Cd5ZnP2As2 (Cmmm) by PET-OMat-S (machine-learned potential) => formation energy -0.01 eV atom⁻¹
silicon-I by RPBE => G_VRH 61.90 GPa, Young's modulus (Voigt–Reuss–Hill average) 149.4 GPa, elastic stiffness constant C11 148.9 GPa, elastic stiffness constant C12 52.75 GPa, elastic stiffness constant C44 73.31 GPa, isotropic Poisson ratio (VRH) 0.206 [measured: shear modulus 63.7 GPa (300 K, sqrt(C44(C11-C12)/2) from single-crystal constants), Young's modulus 162 GPa, C11 165.6 GPa (298 K), C12 65.2 GPa (single crystal, 300 K), C44 80 GPa (cubic, single crystal, 298 K, adiabatic), Poisson's ratio 0.28 (diamond cubic, 300 K, (100) orientation)]
CoPd (P-3m1), (10-10) facet, 9.1 Å thin film by vdW-DF2 => workfunction 5.04 eV
alumina (Al2O3), (100) film, approx. thickness 12 Å, Ga instead of the outermost Al by AM05 => valence band maximum below the vacuum level 7.08 eV
ordered Sr0.5Ca0.5F2 (R-3m), In replacing Ca (In_Ca), -1.5% equibiaxial strain in (0001) ∥ cubic {111}, replacing 1 in every 4 by PBEsol => length of lattice vector a 3.901 Å, average distance from the dopant site to its 8 nearest neighbors 2.419 Å, change in cell volume per atom 1.066 %
Bi4Sb2Te4S5, sheet by rev-vdW-DF2 => electron affinity 5.00 eV
collapsed tetragonal Ca122, (100) facet, 3.9 Å thin film by PBEsol (remark: doubtful) => density of states within about 0.2 eV of the Fermi energy 1.127 states/eV per atom
2H-SiC (P63mc), Sb substituting for C, 1 in 24 by SCAN (remark: doubtful: it includes the strain energy of another functional's geometry) => energy of substitution 8.46 eV
ZrV2H4 (I4_1/a) by BLYP => V/N 8.7 Å^3/atom
Mo4S3Se4Te (Pm), neutral Se vacancy (site 1 of 4), 24-atom cell by r²SCAN+D3(BJ) => average outward breathing displacement of the defect's nearest neighbours -0.042 Å, maximum displacement of a host atom from its unrelaxed position 0.101 Å
HfWO4 (Cmmm), (010) surface, 10.4 Å film by PBE => density of states within about 0.2 eV of the Fermi energy 0.673 states/eV per atom
niobium trialuminide (NbAl3), (100) film, thickness: approx. 8 Å by PBEsol => length of lattice vector a 3.826 Å, b-axis length 8.572 Å, mean nearest-neighbor separation 2.683 Å, distance between the outermost atomic planes 5.754 Å